| formula | symmetry | theory | V/N [A^3/atom] | expt. |
|---|---|---|---|---|
| monoclinic Ba₂VO₄ | P2₁/c, monoclinic | r2SCAN | 17.3 | - |
| tetragonal Ba₃Y₂O₆ | I4/mmm, tetragonal | r2SCAN | 18.7 | - |
| monoclinic potassium hexabromotellurate | - | r²SCAN+rVV10 | 33.0 | volume 33.61 Å³/atom (diffraction) |
| rhombohedral ZrTi₃C₂ | R-3m, rhombohedral | r2SCAN | 14.4 | - |